First-principles data

compound, symmetry, case, functional, result, experiment
tetragonal AgGaSe2, P-4m2, -, DFT-HSE06, calculated E_gap 0.9 eV, AgGaSe2 (I-42d): band gap = 1.83 eV
CsGeI3, Pm-3m, temperature: 300, "PET-OMAD, anharmonic (SCPH) (on a structure that the potential relaxed and DFT didn't)", "static frequency of the softest supercell mode at room temperature from SCPH with an MLIP -8 cm^-1; lowest static phonon frequency among unit-cell-doubling modes at room temperature from SCPH using a machine-learning interatomic potential 9 cm^-1; static SCPH frequency of the lowest zone-center optical mode (when polar) at room temperature using an MLIP -8 cm^-1; degree of anharmonicity σ at room temperature from SCPH with a machine-learning potential 0.71; vibrational free energy at room temperature from SCPH with a machine-learned potential -113.2 meV/atom; dynamical stabilization temperature (SCPH, machine-learned potential) 340 K", -
cubic Cs2AgScCl6, Fm-3m, -, the Bethe-Salpeter equation (on r²SCAN's bands), S_1 exciton binding energy (BSE) 0.991 eV; first bright exciton energy above S_1 40 meV; first bright exciton's total oscillator strength 0.71 per nm³; exciton singlet–triplet splitting 213.1 meV, -
tetragonal BaOs2Sb2, I4/mmm, element: Sb, "r²SCAN+rVV10, harmonic", "r2SCAN-calculated lowest optical vibrational frequency at Γ (minus sign for imaginary modes) 75 cm^-1; ω_max(Γ) (r2SCAN, no LO-TO splitting) 220 cm^-1; r2SCAN frequency of the softest cell-doubling mode (imaginary shown as negative) 39 cm^-1; max. imag. phonon freq. (r2SCAN, listed as negative, 0 if none) 0 cm^-1; ω_max (r2SCAN) 223 cm^-1; phonon DOS centroid (r2SCAN) 130 cm^-1", -
orthorhombic BaBiCuS3, Cmcm, -, DFT-r2SCAN, theoretical density 5.81 g/cm3; decomposition energy ΔE_d (compound minus competing phases) -9 meV/atom; cohesive energy 3.94 eV per atom, -
hexagonal Sr3GaN3, P63/m, -, DFT-r2SCAN, average volume per atom 19 Å³/atom, "volume = 19.25 Å³/atom (235 K, diffraction)"
hexagonal EuYbSnCl6, P-6, -, r²SCAN+rVV10, enthalpy of formation -2.2 eV per atom, -
MgNi3In2, P6/mmm, -, DFT-r2SCAN, electron-phonon resistivity at 300 K 12 uOhm cm, -